Simulation summary

1. antiperovskite OPbSr3: GGA-PBEsol V/N 26.9 Å³ per atom; vs measured: volume 27.32 Å³/atom (diffraction)